Task: estimate the LAK result for L12-ordered CoPt3.
Answer: unit-cell parameter a 3.936 Å
Experimentally, it has a = 3.83 Å (cP4).

Task: estimate the vdW-DF2 result for perite (PbBiO2Cl).
Answer: unit-cell parameter a 5.829 Å, length of lattice vector b 13.020 Å and c-axis length 5.771 Å
In the lab, it shows a = 5.627, b = 12.425, c = 5.575 Å (diffraction, on the paper's own axes).

Task: estimate the r²SCAN result for orthorhombic LaAu [Pnma].
Answer: unit-cell parameter a 7.647 Å, length of lattice vector b 4.874 Å and c-axis length 5.928 Å
In the lab, LaAu (Pnma) shows a = 7.605 Å (single crystal, 295 K, single-crystal X-ray diffraction, on the paper's own axes).

Task: estimate the LAK result for orthorhombic potassium sulfate.
Answer: unit-cell parameter a 7.397 Å, length of lattice vector b 5.699 Å and c-axis length 9.960 Å
As measured, K2SO4 (Pnma) has a = 7.451, b = 5.75, c = 10.04 Å (200 K, diffraction, on the paper's own axes).

Q: What does r2SCAN0 give for cubic Co2FeSi [Fm-3m]?
A: The unit-cell parameter a is 5.594 Å.
Experimentally, it has a = 5.64 Å (L2_1 Heusler, powder X-ray diffraction).

Q: What does BEEF-vdW give for monoclinic potassium hydroxide [P2_1/c]?
A: The unit-cell parameter a is 6.307 Å, the length of lattice vector b is 4.081 Å, the c-axis length is 8.152 Å and the β is 115.11 °.
In the lab, it shows a = 5.947 Å (77 K, neutron powder diffraction, on the paper's own axes).

Task: estimate the r2SCAN+D3 result for tetragonal BaNd2CuO5 [P4/mbm].
Answer: unit-cell parameter a 6.696 Å and c-axis length 5.805 Å
Experimentally, it has a = 6.695, c = 5.819 Å (diffraction).

Task: estimate the B3LYP result for SrTa2O6 [Pnma].
Answer: unit-cell parameter a 11.173 Å, length of lattice vector b 7.687 Å and c-axis length 5.676 Å
Experiment gives it a = 11.013, b = 7.632, c = 5.621 Å (diffraction, on the paper's own axes).